First-principles data

Task: estimate the DFT-PBEsol result for lanthanum yttrium scandium oxide (LaYSc2O6) in I-42m (+1.5% (110) biaxial strain).
Answer: effective mass of electrons 1.01 m0

Task: estimate the rSCAN result for an atomically thin sheet of molybdenum telluride (MoTe2).
Answer: calculated smallest direct gap 1.124 eV

Q: What does DFT-PBEsol give for Hf5CN4 in R-3m (+2% uniaxial deformation along [0001])?
A: The lattice constant a is 3.179 angstrom, the cell length c is 39.79 angstrom, the mass density is 13.74 g cm⁻³, the mean nearest-neighbour distance is 2.255 angstrom, the smallest first-neighbour distance of carbon is 2.259 angstrom and the longest C bond length in the first coordination shell is 2.259 angstrom.

Q: What does PBE+D3(BJ) give for InVP2Br2 in P-6m2 (+0.5% (0001) biaxial strain)?
A: The out-of-plane strain ε⊥ for the (0001) orientation is -0.120 %.

Task: estimate the DFT (LDA) result for ordered Zr0.25Ti0.75S2 in P-4m2.
Answer: formation enthalpy -1.41 eV/atom

Q: What does PBE+D3 give for Al6Te2Se3S in Cm?
A: The harmonic mean of the directional hole effective masses is 0.500 m0.

Task: estimate the HSE06@PBE result for GeO2 in Fddd.
Answer: calculated smallest direct gap 4.910 eV
As measured, GeO2 (rutile, P42/mnm) has a band gap of 4.68 eV (10 K, optical absorption).

Q: What does MACE-MPA-0 (machine-learned potential) give for titanium vanadium carbide (TiVC) in R3m?
A: The volume is 12.0 Å^3/atom.

Q: What does DFT-PBE give for RuIn3 intermetallic in P4_2/mnm (+3.6% (001) biaxial strain) (remark: doubtful: the gap is so narrow that the bands may be crossed or inverted)?
A: The calculated electronic band gap is 0.06 eV.

Q: What does SevenNet-0 (machine-learned potential) give for ordered Ba0.5Ca0.5CdO2 in P4/mmm (remark: without LO-TO splitting)?
A: The highest optical phonon frequency at Γ is 514 cm^-1.

Task: estimate the MACE-MPA-0+D3(BJ) (machine-learned potential) result for K4PtNiH4 in P4/mmm.
Answer: formation enthalpy -0.19 eV/atom

Q: What does DFT (LDA) give for strontium magnesium tungsten oxide (Sr2MgWO6) in I4/m (-1.2% (001) biaxial strain) (remark: doubtful)?
A: The harmonic mean of the directional hole effective masses is 2.050 m0.

Task: estimate the DFT (LDA) result for Mg6O5S in P2/m (-2.25% [010] uniaxial strain, lateral dimensions fixed).
Answer: effective mass of electrons 0.31 m0

Task: estimate the DFT-r2SCAN result for ordered Ba0.5Sr0.5HfO3 in P4/mmm (-3% (001) biaxial strain).
Answer: mean in-plane stress σ∥ (positive = tensile) -14.48 GPa

Task: estimate the mBJ result for lithium magnesium gallium oxide (LiMg6GaO8) in P4/mmm.
Answer: harmonic mean of the directional hole effective masses 1.808 m0

Task: estimate the DFT-PBE result for ordered ZrS0.5Se1.5 in C2.
Answer: volume 34.3 Å^3/atom

Q: What does DFT-r2SCAN give for fluorite-type CoSi2 (+1% (001) biaxial strain)?
A: The near-Fermi-level density of states (DOS, window half-width ≈ 0.2 eV) is 0.315 states/eV per atom and the mean Fermi velocity ⟨vF⟩ is 8.050 10⁵ m/s.

Task: estimate the PBE+U result for NaEuSn in P63mc.
Answer: volume 32.0 Å^3/atom

Task: estimate the r2SCAN+rVV10 result for alpha-PbSnF4.
Answer: harmonic mean of the directional hole effective masses 2.248 m0

Q: What does DFT-PBE give for ZrSn3S6Te2 in Cm (+2.4% (001) biaxial strain)?
A: The volume is 28.6 Å^3/atom.

Q: What does PBE+D3(BJ) give for ordered Zr0.5Ti0.5Se2 in P2/m (+1.5% (100) biaxial strain)?
A: The lattice constant a is 5.884 angstrom, the lattice constant b is 3.667 angstrom, the cell length c is 6.359 angstrom, the mass density is 5.506 g cm⁻³, the mean nearest-neighbour distance is 2.596 angstrom and the smallest first-neighbour distance of zirconium is 2.674 angstrom.

Q: What does DFT-PBEsol give for PbSb2O6-type CaSb2O6 (+0.75% uniaxial deformation along [1-100]) (remark: without LO-TO splitting)?
A: The highest optical phonon frequency at Γ is 647 cm^-1.

Q: What does DFT-PBEsol give for Cs2GeSe3 in C2/m?
A: The calculated smallest direct gap is 1.725 eV.

Task: estimate the PET-OMAD-S (machine-learned potential) result for barium zirconium lead oxide (Ba2ZrPbO6) in P4/mmm (P4/mmm configuration, 67% heteroatomic pairs).
Answer: configurational energy (Fm-3m ordering taken as zero) 6.863 meV per atom